[r2SCAN-L] Au2BaBi2 [#11]: computed energy band gap = 0.00 eV
[r2SCAN] AsHgSb [#156], +2% biaxial (0001) strain at constant perpendicular cell length: average nearest-neighbor distance ⟨dNN⟩ = 2.901 Å, min. Hg–1NN distance = 3.193 Å, longest center-to-vertex distance in the Hg coordination polyhedron = 3.299 Å
[MACE-MPA-0+D3(BJ) (machine-learned potential)] Bi2RuTiO6 [R-3m], at 1.5 GPa: cell volume per atom = 12.6 Å³ per atom
[r2SCAN] As2Ni9Zn [#123]: bulk elastic modulus = 203 GPa
[PBEsol] As5B6Sb [#8], under biaxial strain of +1% in the (001) plane: cell volume per atom = 14.5 Å³ per atom
[r2SCAN] gamma-Ba4O9Ta2 [#176], uniaxial strain ε = +2.4% along [1-100]: minimum optical phonon frequency ω_min at the Γ point (imaginary modes negative) = 36.48 cm⁻¹, average ε∞ = 3.633, directionally averaged long-wavelength refractive index = 1.906
[PBEsol] Fe2Ge2U [#139], uniaxial strain ε = +2% along [001] (remark: doubtful): magnetic moment = 0.17 Bohr magnetons per atom
[r2SCAN+D3(BJ)] ordered TiS0.5Se1.25Te0.25 [#156]: electronic DOS in a window of about ±0.4 eV centered on the Fermi energy = 0.343 states/eV per atom
[HSE06] La3Ni2S6 [I4/mmm], +2.4% biaxial strain in the (001) plane: elastic strain energy = 14.57 meV atom⁻¹, average in-plane normal stress (+ tensile, − compressive) = 4.268 GPa
[PBEsol] Mg3Rh4Ti [#123]: C33 = 218.1 GPa, C44 = 81.39 GPa, ν_VRH = 0.286, vL (polycrystal) = 5.715 km/s, polycrystalline transverse sound velocity = 3.129 km/s, ΘD (elastic) = 426.6 K
[r2SCAN] ordered Ge0.5Sn0.5S0.75Te0.25 [#8] (remark: doubtful: it includes the strain energy of another functional's geometry): ΔHf = -0.20 eV atom⁻¹
[PBEsol] Ni4S [#114]: electronic DOS in a window of about ±0.4 eV centered on the Fermi energy = 1.003 states/eV per atom, VRH shear modulus G = 71.97 GPa, isotropic Young's modulus in the Voigt–Reuss–Hill (VRH) scheme = 193.5 GPa, C11 = 306.6 GPa, C12 = 148.1 GPa, C13 = 164.0 GPa
[r2SCAN] CaV2O6 [C2/m], -1.5% uniaxial strain along [010], other dimensions held: elastic strain energy = 2.182 meV atom⁻¹, uniaxial stress (tension positive) = -2.813 GPa
[HSE06+D3] nitrogen oxychloride (NOCl) [#62], at a pressure of 1 GPa: computed minimum direct band gap = 2.924 eV
[HSE06] Chevrel-phase Mo6NpSe8: magnetic moment = 0.20 Bohr magnetons per atom
[rigid-ion Morse (force field)] zirconium orthosilicate (ZrSiO4) [#141], under biaxial strain of +2% in the (110) plane: cell volume per atom = 11.1 Å³ per atom [measured: unstrained ZrSiO4 (I41/amd): volume 10.93 Å³/atom (diffraction)]